DFT results

Li1 Mg1 [Fd3̄m]; r2SCAN, from the optical spectrum; plasma energy of the free electrons 5.76 eV
Al1 P1 S4 Zn4 [Imm2]; DFT-r2SCAN; holes' distance to the next band at their edge 0.16 eV; least vertical distance from the electrons' band to the next, near its edge 0.69 eV; holes' least distance to the next band, among the states near their edge 0.06 eV
orthorhombic NaTaO3 [Pnma]; DFT-r2SCAN; energy of formation -2.90 eV/atom; vs observed: formation enthalpy = -1378 kJ/mol (orthorhombic perovskite, powder, 298 K, oxide melt solution calorimetry with thermochemical cycle)
Ba1 O3 Si1 [Cmc2₁]; DFT-r2SCAN; electronic permittivity 2.85; lowest optical vibration at Γ 29 cm⁻¹; highest vibration at Γ, with the longitudinal shift 1068 cm⁻¹; mean frequency of the polar vibrations 80 cm⁻¹